Computed values

Formula & Space group & System & experiment & Method & Remark & Result \\
\hline
Ag$_4$Ga$_4$Se$_7$Te & P3m1 & - & - & PBEsol+D3(BJ) & doubtful: it includes the strain energy of another functional's geometry & formation energy 0.03 eV/atom \\
LiF2H & R-3m & +3% biaxial strain in the (11-20) plane & - & PET-OMAD-S (machine-learned potential) & - & energy relative to the unstrained cell 6.541 meV/atom; mean in-plane stress, positive in tension 3.982 GPa \\
NiBi$_2$O$_6$ & P4$_2$/mnm & (001)-layered antiferromagnetic order & - & WC & - & density of states within about 0.4 eV of the Fermi level 0.427 states/eV per atom; largest spin moment on one atom 1.423 μB \\
Cu$_6$InSn$_2$ & C2/m & - & - & DFT-PBEsol & - & volume 16.0 Å³/atom \\
InAlSe2 & I-42d & at 0.5 GPa & - & DFT-PBEsol & - & electron effective mass 0.30 m_e \\
SiBi$_4$Se$_7$ & P-3m1 & -3% isotropic strain within the (0001) plane & - & DFT-HSE06 & - & calculated smallest direct gap 0.869 eV \\
C9H5N & P-1 & at 1.5 GPa & C9H5N (P-1) at ambient pressure: volume 11.28 Å³/atom (120 K, diffraction) & PET-MAD-S 1.6+D3(BJ) (machine-learned potential) & - & volume 9.8 Å³/atom \\
CsBiSSe & R3m & +0.8% isotropic strain within the (0001) plane & - & DFT-r2SCAN & - & volume 32.8 Å³/atom \\
KAg3ZrSe2S2 & Cmm2 & +3% biaxial strain in the (001) plane, other dimensions held & - & DFT-PBEsol & - & electron effective mass 0.28 m_e \\
As$_3$Cl$_{14}$Br & I4/m & - & - & DFT-PBEsol & - & volume 27.3 Å³/atom \\
Cd$_2$Mg$_3$S$_3$Se$_2$ & Imm2 & +1.6% isotropic strain within the (010) plane & - & PET-MAD-S 1.6+D3(BJ) (machine-learned potential) & - & energy relative to the unstrained cell 3.553 meV/atom; mean in-plane stress, positive in tension 1.437 GPa \\
In$_2$ZnN & Cmcm & - & - & DFT-PBEsol & - & formation energy 0.24 eV/atom \\
Zr$_2$Cr$_2$CN$_3$ & Imm2 & FM ordering & - & TM & doubtful: it includes the strain energy of another functional's geometry & formation energy -0.79 eV/atom \\
MnCoB$_2$ & Pmc2$_1$ & P = 6 GPa & - & DFT-HSE06 & doubtful: the cell isn't fully relaxed & volume 8.4 Å³/atom \\
Ag$_5$Cu$_3$ & I4mm & -3% uniaxial deformation along [100] & - & DFT-PBEsol & - & volume 14.6 Å³/atom \\
RbFeGaF$_6$ & P312 & - & - & PBE0 & - & largest spin moment on one atom 3.642 μB \\